DFT results

* RbZnI3 (C2/m), neutral Rb vacancy, 30-atom cell: hybrid DFT (HSE06) calculated largest gap near EF 4.167 eV, calculated electronic gap between occupied and empty levels 0.000 eV
* TaNb2WS8 (R3m), neutral Ta-on-Nb antisite (site 2 of 2), 36-atom cell, from the pure elements: vdW-DF-cx (remark: doubtful: it includes the strain energy of another functional's geometry) defect formation energy 0.1 eV
* InGaSb2(110) surface (I-42d), 6.7 Å thin film: hybrid DFT (HSE06) calculated min. direct gap 1.006 eV [measured: bulk Ga0.5In0.5Sb (alloy, F-43m): band gap 0.34 eV]
* BaCa2Sn(001) surface (Cmcm), 13.5 Å thin film: hybrid DFT (HSE06) electronic density of states near the Fermi level (within about 0.2 eV) 0.781 states/eV per atom
* GaAl2P3(10-10) surface (P31m), 17.3 Å thin film: HSEsol (remark: doubtful: it includes the strain energy of another functional's geometry) specific surface energy 0.9 J/m²
* GdCuCd (P-62m), (10-10) surface, 19.2 Å film: hybrid DFT (HSE06) work function φ 3.1 eV
* VRh8, (100) surface slab, around 8 Å thick, {110} surface in the parent cubic setting, substitutional Co on the outermost Rh sites: DFT (r2SCAN) (remark: doubtful) electronic density of states near the Fermi level (within about 0.2 eV) 0.994 states/eV per atom, spin polarization near the Fermi level -32.21 %, maximum local spin moment 2.186 Bohr magnetons
* FePdSb4 (P21/c), (001) surface, 12.8 Å film: DFT (LDA) electronic density of states near the Fermi level (within about 0.2 eV) 0.545 states/eV per atom
* Ni2Mo3O8 (P63mc): DFT (r2SCAN) (remark: doubtful: a label or description may not fit the structure that was computed) lattice parameter a 5.755 Å, c 10.12 Å [measured: a = 5.747, c = 9.863 Å (15 K, neutron powder diffraction)]
* GeSi4(101) surface (I41/amd), 11.5 Å film with H-terminated surfaces: DFT (r2SCAN) surface formation energy with respect to the bulk and H2 molecules 0.177 J/m²
* CsRbH2 (P4/mmm), Ba substituting for Cs, 1 in 8: DFT (LDA) (remark: doubtful: it includes the strain energy of another functional's geometry) substitution energy 0.7 eV
* PbRuTeO6 (P312), neutral lead self-interstitial (Pb_i), 27-atom cell, μi = μi(pure element): BEEF-vdW (remark: doubtful: it includes the strain energy of another functional's geometry) defect formation energy 1.4 eV
* CsSnGaF6 (P1), neutral vacant fluorine site (VF) (site 6 of 6), 27-atom cell, μi = μi(pure element): hybrid DFT (HSE06) (remark: doubtful: it includes the strain energy of another functional's geometry) defect formation energy 5.4 eV
* Sc2Pt2Ga(100) surface (Immm), 8.5 Å thin film: hybrid DFT (HSE06) calculated bandgap energy 0.0 eV
* Ca6PdBi2 (P-62m), (10-10) surface, 21.7 Å film: DFT (LDA) (remark: doubtful: it includes the strain energy of another functional's geometry) specific surface energy 0.6 J/m²
* ZrSn2Se6 (R-3), atomically thin sheet, number of layers: 2: rVV10 (remark: doubtful: the cells may differ in a second way, such as a distortion that only some of them made, so their differences needn't come from the stated change) E_vac − E_CBM 5.9 eV
* CuGa4Al (I4/mcm), neutral copper self-interstitial (Cu_i), 24-atom cell, μi = μi(pure element): DFT-PBEsol defect formation energy 0.4 eV
* τ4-FeAl3Si2 (Pbcn), substitutional bismuth impurity at the silicon site (BiSi), 1 out of 8: hybrid DFT (HSE06) substitution energy 1.7 eV
* Bi3Te4, sheet: DFT (r2SCAN) lattice parameter a 4.567 Å, thickness t measured between outermost atomic centres 10.82 Å
* WSnS4, Cr substituting for Sn in a sheet, 1 in 6: DFT (r2SCAN) substitution energy -1.7 eV
* Nb2BGe (P63/mmc): SCAN electronic density of states near the Fermi level (within about 0.4 eV) 0.443 states/eV per atom
* LaYAsSb(11-20) surface (R3m), 8.6 Å thin film: DFT (r2SCAN) E_vac − E_CBM 3.6 eV
* HgTl (Pm-3m), (110) surface, 10.6 Å film: hybrid DFT (HSE06) calculated bandgap energy 0.0 eV
* Ag9PdCu6 (C2/m), far configuration: DFT (r2SCAN) minimum distance between the two palladium atoms 5.098 Å